Computed values

| formula | symmetry | system | method | remark | result | measured |
|---|---|---|---|---|---|---|
| trigonal selenium | - | +1.6% (101̄0) biaxial strain | vdW-DF-cx | - | calculated smallest direct gap 0.248 eV | unstrained Se (P3221): smallest direct gap = 1.95 eV (at an unstated temperature) |
| GeMnNaO₄ | Cmcm | - | PBE+U | - | volume 12.0 Å³/atom | - |
| Hg3PAs | P-6m2 | - | SevenNet-l3i5 (machine-learned potential) | without LO-TO splitting | highest zone-center phonon 221 cm-1 | - |
| GeO₄Te | Cmmm | external pressure of 5 GPa | PBE | - | calculated band gap 0.58 eV | - |
| NiPdIn2 | C2/m | - | PET-OMat-S (machine-learned potential) | - | bulk modulus 102 GPa | - |
| GeSb2S4 | R3m | +4.5% uniaxial strain along [11-20] | HSE06 | doubtful: the gap is so narrow that the bands may be crossed or inverted | calculated band gap 0.11 eV | - |
| ordered Ge₁.₅Si₁.₅C | R3m | - | PBE | - | volume 16.3 Å³/atom | - |
| InGaSSe | - | sheet | PBE | - | calculated smallest direct gap 1.344 eV | - |
| Al₆TaTi | P4/mmm | - | PBE | - | lattice constant a 3.849 Å; lattice constant c 8.623 Å; density 5.078 g/cm³; mean distance to the nearest neighbour 2.722 Å; shortest distance from Al to its first shell of neighbours 2.722 Å; longest distance from Al to its first shell of neighbours 2.898 Å | - |
| 3C-SiC | F-43m | +0.5% biaxial strain in the (111) plane | RPBE | - | calculated smallest direct gap 4.587 eV | unstrained SiC (cubic, F-43m): smallest direct gap = 6.0 eV (300 K) |
| ordered ZrS₀.₅Se₁.₅ | P3m1 | - | GFN1-xTB (tight binding) | doubtful: it relaxed to a cell whose proportions differ from the given one's by over 8%; without LO-TO splitting | highest zone-center phonon 284 cm-1 | - |
| GaBP2 | P3m1 | +1.6% biaxial strain in the (0001) plane, other dimensions held | PBE+D3(BJ) | without LO-TO splitting | highest zone-center phonon 701 cm-1 | - |
| AlGa₂P₂Sb | P3m1 | - | PBEsol | - | lowest optical phonon at the zone centre (negative if imaginary) 52.97 cm⁻¹ | - |
| ordered W₀.₅Mo₀.₅Se₁.₅Te₀.₅ | P3m1 | - | rev-vdW-DF2 | - | formation energy -0.49 eV/atom | - |
| ordered Al₀.₇₅In₀.₂₅N | Pm3̄m | external pressure of 9 GPa | PET-OMAD-S (machine-learned potential) | - | volume 9.3 Å³/atom | - |
| ordered In₀.₆₂₅Al₀.₃₇₅N | P3m1 | - | r2SCAN | - | hole mass (harmonic mean over directions) 0.446 m_e | - |